trigonal Li2TeF6 in P-31c
functional: HSE06+BSE
binding energy of the lowest direct exciton: 1.588 eV
energy of the lowest bright exciton: 3.398 eV
refractive index at 589 nm with excitons: 1.761

alpha-Ta2C
functional: PBEsol
volume: 14 Å³ per atom
experiment: volume 13.77 Å³/atom (293 K, diffraction)

Cs2KGaF6 in Fm-3m
functional: LDA+U
calculated band gap: 6.1 eV

orthorhombic W2Co3Ag3 in Amm2, [100], [001] shear strain component = +2.25%
functional: EAM (force field)
remark: doubtful: the cells may differ in a second way, such as a distortion that only some of them made, so their differences needn't come from the stated change
energy relative to the unstrained cell: -28.91 meV/atom
shear stress: -2.653 GPa